## Ni, (110) film, about 7 Å thick
WC results
calculated VBM–CBM gap: 0.00 eV

## tetragonal Cs2PbSnBr6 (P4/mmm)
revPBE+D3(BJ) results
calculated VBM–CBM gap: 0.89 eV

## (100)-oriented monoclinic Hf3C2N surface (C2/m), 13.7 Å slab
GGA-PBE results
calculated VBM–CBM gap: 0.00 eV

## cubic CoNi (Fd-3m)
rev-vdW-DF2 results
calculated VBM–CBM gap: 0.00 eV

## Au, (111)-oriented slab, thickness ≈ 12 Å, Ag substituted for the outermost Au
LDA+SOC results
calculated VBM–CBM gap: 0.00 eV

## 3R-MoS2 (R3m), nanosheet, number of layers: 3
PBE0@PBE results
calculated VBM–CBM gap: 2.17 eV

## tetragonal In2GaP3 (I-4m2)
PBE+D3(BJ) results
calculated VBM–CBM gap: 0.87 eV

## Sc5InN6 (C2/m)
GGA-PBE results
calculated VBM–CBM gap: 0.68 eV

## (001)-oriented β-tin Si surface (I41/amd), 4.0 Å slab
r2SCAN meta-GGA results
calculated VBM–CBM gap: 0.00 eV
lab value: bulk Si (phase not stated): band gap 1.12 eV (indirect, intrinsic)

## orthorhombic Ge5Si (Imm2)
HSE06 hybrid DFT results
calculated VBM–CBM gap: 0.99 eV

## (0001)-oriented hexagonal La2O3 surface (P-3m1), 6.2 Å slab
GGA-PBE results
calculated VBM–CBM gap: 3.84 eV
lab value: bulk La2O3 (P-3m1): band gap 5.4 eV (single crystal, optical absorption edge)

## monoclinic Pb4Hf3ZrS12 (Pm)
HSE03 results
calculated VBM–CBM gap: 1.49 eV